DFT results

Compound & Space group & System & Method & Remark & Result & experiment \\
\hline
hexagonal hafnium diboride & - & - & PBE+SOC & - & density of electronic states g(E) within roughly 0.2 eV on either side of the Fermi level 0.094 states/eV per atom & - \\
GaAlAsSb & P3m1 & at 1.5 gigapascals & PW91 & - & computed E$_g$ (direct) 0.355 eV & - \\
m-hafnium oxide & - & - & revPBE & - & electron band mass 1.27 m_e & - \\
ScFeGe & P$\bar{6}$2m & ε_[0001] = -1.6%, uniaxial & PBE & - & average transverse strain 0.496 % & - \\
HgZnSe2 & P3m1 & - & PBE & without LO-TO splitting & top zone-centre optical mode 195 cm-1 & - \\
GeBi4Te7 & P-3m1 & +1% biaxial strain in the (0001) plane & GFN1-xTB (tight binding) & - & elastic strain energy 0.903 meV/atom; ⟨σ$_∥$⟩ (tension positive) 0.477 GPa & - \\
wurtzite ZnS & P63mc & started as wurtzite & PBEsol & - & volume 19 Å^3/atom & volume 19.81 Å³/atom (diffraction) \\
iron(III) niobate & Cmmm & ISPIN = 1 & PW91 & doubtful: it includes the strain energy of another functional's geometry & total energy with respect to the ferromagnetically initialised solution 378.2 meV per Fe atom & - \\
CaPb$_2$Zr$_3$O$_9$ & Amm2 & ε_[010] = +2%, uniaxial & MACE-MPA-0 (machine-learned potential) & - & volume 15 Å^3/atom & - \\
hexagonal lanthanum bromide & - & -2.4% (0001) biaxial strain & CHGNet 0.3.0 (machine-learned potential) & - & volume 32 Å^3/atom & unstrained LaBr3 (P63/m): volume 30.98 Å³/atom (diffraction) \\
Li$_2$Co$_3$BiO$_8$ & R$\bar{3}$m & - & PBEsol & - & enthalpy of formation -1.4 eV atom⁻¹ & - \\
SnSi3 & R3m & - & GFN1-xTB (tight binding) & - & volume 24 Å^3/atom & - \\
Sn$_3$CGe$_2$ & P3m1 & - & PBE & - & ρ 5.620 g/cm³; mean nearest-neighbor separation 2.452 Å; a 4.129 Å; unit-cell parameter c 10.28 Å; avg. 1NN shell distance (Sn site) 2.527 Å & - \\
CsPbClI$_2$ & Pmmm & - & PBE & - & maximum distance from Pb to its first-shell neighbors 2.830 Å & - \\
InGaAsBi & Pmm2 & - & RPBE & without LO-TO splitting & top zone-centre optical mode 197 cm-1 & - \\
AgCuAl$_2$ & P4mm & - & r2SCAN & - & density of electronic states g(E) within roughly 0.2 eV on either side of the Fermi level 0.328 states/eV per atom & - \\
delta-tungsten mononitride & P$\bar{6}$m2 & - & LAK & - & volume 10 Å^3/atom & volume 10.23 Å³/atom (diffraction) \\
ScB$_3$N$_4$ & Pmm2 & - & PBE+D3(BJ) & - & ρ 2.796 g/cm³; mean nearest-neighbor separation 1.498 Å; a 2.633 Å; length of lattice vector b 5.445 Å; unit-cell parameter c 5.527 Å; average Sc-site bond length (3 nearest neighbors) 1.948 Å & - \\
ZrGeSi$_4$N$_8$ & Pm & - & SevenNet-l3i5+D3(BJ) (machine-learned potential) & - & enthalpy of formation -1.0 eV atom⁻¹ & - \\
GaScAl$_2$O$_6$ & I$\bar{4}$2m & - & PBEsol & without LO-TO splitting & top zone-centre optical mode 1017 cm-1 & - \\
TlBiMo$_2$O$_6$ & Pmm2 & -1.5% (100) biaxial strain & rev-vdW-DF2 & - & volume 13 Å^3/atom & - \\
Ba$_2$SnTiO$_6$ & Amm2 & - & rigid-ion Morse (force field) & doubtful & volume 13 Å^3/atom & - \\
aluminum niobate & P$\bar{4}$m2 & with the lattice vectors of GaNbO$_4$ & PBEsol & - & mean nearest-neighbor separation 1.911 Å; average Al-site bond length (4 nearest neighbors) 1.916 Å & - \\
potassium nickel trifluoride & P4/mmm & - & PET-OMat-S (machine-learned potential) & - & volume 13 Å^3/atom & - \\